First-principles data

Task: estimate the GGA-PBEsol result for MoNaCl6 [R-3] (+2% uniaxial strain parallel to [0001]).
Answer: minimum optical phonon frequency ω_min at the Γ point (imaginary modes negative) 54.74 cm-1

Q: What does AK13 give for PbZnSSe [P63mc]?
A: The hole effective mass m_h* harmonically averaged over directions is 0.836 m_0.

Task: estimate the mTASK result for AlGaS2Se [Cm] (+1.2% uniaxial strain parallel to [010]).
Answer: computed direct gap E_g,dir 3.504 eV

Q: What does r²SCAN give for GaAl4CuO8 [R3m] (remark: without LO-TO splitting)?
A: The highest Γ-point phonon frequency is 801 cm-1.

Q: What does SCAN+rVV10 give for ZnNi3 [P4/mmm]?
A: The electronic density of states near the Fermi level (within about 0.2 eV) is 0.848 states/eV per atom, the mean magnitude of the group velocity on the Fermi surface is 3.237 10⁵ m/s, the electron spin polarization in an energy window around E_F is -61.43 % and the maximum spin magnetic moment on a single atom is 0.832 μB.

Task: estimate the rev-vdW-DF2 result for ordered Cd0.2Hg0.2Zn0.6Se [R3m] (cell parameters taken from CdHgZn3S5).
Answer: computed E_gap 0.5 eV

Experimentally, IrZrSb (F-43m) has a smallest direct gap of 1.9 eV (powder, diffuse reflectance).
Task: estimate the HSE03 result for half-Heusler IrZrSb.
Answer: computed direct gap E_g,dir 2.248 eV

Task: estimate the HSE result for AlCuZn [Ama2].
Answer: ΔE_f -0.1 eV per atom